Sr4PtO6 (R-3c, No. 167) (-1% axial strain in the [1-100] direction) was studied in SevenNet-0 (machine-learned potential), where its mean atomic volume equals 15 Å³ per atom. In experiments on unstrained Sr4PtO6 (R-3c), the volume is 14.81 Å³/atom (diffraction).
HfRuP (P-62m) (-2% biaxial strain in the (11-20) plane) was studied in PBEsol (remark: doubtful), where its E(ε) − E(0) equals 15.24 meV/atom.
ScNi6AsP3 (P-6m2, No. 187) (+1.2% axial strain in the [0001] direction) was studied in WC, where its theoretical band gap equals 0.0 eV.
Within PBEsol, Ga5N4As (R3m, No. 160) is found to have a mean atomic volume of 13 Å³ per atom.